{"formula": "strontium selenate", "sg": "I41/a", "xc": "DFT (PBEsol)", "mean atomic volume [Å3/atom]": 13.8, "experimental value": "SrSeO4 (P21/c): volume 14.52 Å³/atom (diffraction)"}
{"formula": "Mg2CuAs2O8", "sg": "P-1", "xc": "DFT (r2SCAN)", "mean atomic volume [Å3/atom]": 11.9}